First-principles data

formula	symmetry	observed	theory	remark	result
Ti3Rh6In2Sn	Immm, no. 71	-	r²SCAN	-	density 9.911 g/cm³; mean distance to the nearest neighbour 2.726 Å; lattice constant a 4.194 Å; lattice constant b 7.051 Å; lattice constant c 12.57 Å; mean distance from the In site to its 12 nearest neighbours 2.818 Å
MgGaInSe2STe	P1, no. 1	-	HSE	-	density 4.455 g/cm³; mean distance to the nearest neighbour 2.439 Å; lattice constant a 5.721 Å; lattice constant b 5.944 Å; lattice constant c 6.993 Å; mean distance from the In site to its 4 nearest neighbours 2.618 Å
Cu2BaNb2O7	I4/mmm	-	r²SCAN	-	density 6.046 g/cm³; mean distance to the nearest neighbour 2.079 Å; lattice constant a 3.972 Å; lattice constant c 19.57 Å; mean distance from the Cu site to its 4 nearest neighbours 2.147 Å
body-centered tetragonal tin	I4/mmm, no. 139	a = 3.182, c = 5.831 Å (diffraction); Sn (β (white), I41/amd): density = 7.31 g/cm³ (293 K)	r²SCAN	-	density 7.264 g/cm³; mean distance to the nearest neighbour 3.300 Å; lattice constant a 4.011 Å; lattice constant c 3.374 Å; mean distance from the Sn site to its 10 nearest neighbours 3.315 Å
Mg3V2Se8	R-3m, no. 166	-	HSE	-	density 4.105 g/cm³; mean distance to the nearest neighbour 2.322 Å; lattice constant a 7.352 Å; lattice constant c 20.91 Å; mean distance from the Se site to its first shell of neighbours 2.254 Å
AgCu4Mg3Zn	Fmm2, no. 42	-	r²SCAN	-	density 6.249 g/cm³; mean distance to the nearest neighbour 2.613 Å; lattice constant a 3.780 Å; lattice constant b 12.05 Å; lattice constant c 11.68 Å; mean distance from the Ag site to its 12 nearest neighbours 2.814 Å
Ta4CoRh	F-43m, no. 216	-	r²SCAN	not the ground state; doubtful	density 14.40 g/cm³; mean distance to the nearest neighbour 2.772 Å; lattice constant a 7.421 Å; mean distance from the Ta site to its 6 nearest neighbours 2.624 Å
VCo7	P-6m2, no. 187	-	GGA-PBEsol	doubtful	density 9.202 g/cm³; mean distance to the nearest neighbour 2.434 Å; lattice constant a 4.941 Å; lattice constant c 3.956 Å; mean distance from the V site to its 12 nearest neighbours 2.462 Å
Zr2IrSi2	Immm, no. 71	-	r²SCAN	-	density 8.550 g/cm³; mean distance to the nearest neighbour 2.566 Å; lattice constant a 3.792 Å; lattice constant b 5.316 Å; lattice constant c 8.302 Å; mean distance from the Ir site to its 4 nearest neighbours 2.393 Å
HfReIr2Co2Al2	P-4m2, no. 115	-	GGA-PBEsol	-	density 13.89 g/cm³; mean distance to the nearest neighbour 2.609 Å; lattice constant a 3.957 Å; lattice constant c 7.031 Å; mean distance from the Re site to its 8 nearest neighbours 2.583 Å
Ti8Ir3Ag	P4/mmm, no. 123	-	r²SCAN	-	density 9.368 g/cm³; mean distance to the nearest neighbour 2.715 Å; lattice constant a 3.043 Å; lattice constant c 20.44 Å; mean distance from the Ir site to its 8 nearest neighbours 2.679 Å
PbMoF6	P312, no. 149	-	r²SCAN	-	density 5.087 g/cm³; mean distance to the nearest neighbour 2.028 Å; lattice constant a 5.381 Å; lattice constant c 5.430 Å; shortest distance from Pb to another atom 2.460 Å
MgLiP	P4/nmm	-	r²SCAN	-	density 2.168 g/cm³; mean distance to the nearest neighbour 2.539 Å; lattice constant a 3.820 Å; lattice constant c 6.529 Å; mean distance from the Li site to its 12 nearest neighbours 2.740 Å
Re2IrNi3Ga2	P-4m2	-	GGA-PBEsol	-	density 14.36 g/cm³; mean distance to the nearest neighbour 2.564 Å; lattice constant a 3.740 Å; lattice constant c 7.280 Å; mean distance from the Re site to its 12 nearest neighbours 2.622 Å
ScAuNiGa	P63mc, no. 186	-	r²SCAN	-	density 9.454 g/cm³; mean distance to the nearest neighbour 2.596 Å; lattice constant a 4.215 Å; lattice constant c 8.454 Å; mean distance from the Au site to its 11 nearest neighbours 2.771 Å
Ru2Si3Ge	Pn-3m, no. 224	-	r²SCAN	-	density 6.443 g/cm³; mean distance to the nearest neighbour 2.468 Å; lattice constant a 5.699 Å; mean distance from the Ru site to its 8 nearest neighbours 2.468 Å